Cs2Sc5SbS10 (space group Pm, monoclinic)
functional: r2SCAN+rVV10
volume: 24 Å³/atom

Fe8Ge3O16 (space group Cm, monoclinic)
functional: r2SCAN+U
volume: 11 Å³/atom

KNbSe2 (space group P63/mmc, hexagonal)
functional: r2SCAN+rVV10
volume: 23 Å³/atom
expt.: volume = 22.34 Å³/atom (diffraction)

EuTa2O6 (space group Pnma)
functional: r²SCAN
volume: 13 Å³/atom
expt.: volume = 13.12 Å³/atom (diffraction)

KLiTe (space group F-43m, cubic)
functional: r²SCAN
volume: 29 Å³/atom
expt.: KLiTe (P4/nmm): volume = 30.12 Å³/atom (diffraction)

Tl2TeI6 (space group P21/c)
functional: PBE
volume: 44 Å³/atom
expt.: volume = 40.12 Å³/atom (diffraction)

CrF3 (space group I4132)
functional: r2SCAN+rVV10
volume: 18 Å³/atom

NaCl-type KI
functional: r2SCAN+rVV10
volume: 43 Å³/atom
expt.: volume = 44.09 Å³/atom (diffraction)

Ca2La2Sn3 (space group I213, cubic)
functional: r²SCAN
volume: 33 Å³/atom

Cs3Sn2Br7 (space group I4/mmm, tetragonal)
functional: HSEsol
volume: 40 Å³/atom

YNi5Si3 (space group Cmcm, orthorhombic)
functional: r²SCAN
volume: 13 Å³/atom

RuZn6 (space group Fm-3m)
functional: r²SCAN
volume: 15 Å³/atom

BaCdSb (space group C2/m, monoclinic)
functional: r²SCAN
volume: 36 Å³/atom

NbMoSi4 (space group P6222, hexagonal)
functional: r²SCAN
volume: 14 Å³/atom

Li2MnTiO4 (space group I-4m2, tetragonal)
functional: r2SCAN+U
volume: 10 Å³/atom

TaSi2 (space group Cmcm, orthorhombic)
functional: r2SCAN+rVV10
volume: 15 Å³/atom
expt.: TaSi2 (P6422): volume = 14.47 Å³/atom (diffraction)

Si (space group C2/m, monoclinic)
functional: r²SCAN
volume: 22 Å³/atom
expt.: Si (Fd-3m): volume = 20.02 Å³/atom (298 K, diffraction)

defect chalcopyrite CdIn2Te4
functional: HSE06
volume: 36 Å³/atom
expt.: volume = 34.10 Å³/atom (diffraction)

LiAuAl2 (space group Fm-3m)
functional: r²SCAN
volume: 15 Å³/atom

Li2AuAl (space group F-43m)
functional: r²SCAN
volume: 15 Å³/atom

PaPt3 (space group P63/mmc, hexagonal)
functional: r²SCAN
volume: 18 Å³/atom

Na2MnN2 (space group I-4, tetragonal)
functional: r2SCAN+rVV10
volume: 13 Å³/atom

CsFeW2O8 (space group P-3m1, trigonal)
functional: r2SCAN+U
volume: 19 Å³/atom

Ca3Pb (space group Pm-3m, cubic)
functional: PBE
volume: 33 Å³/atom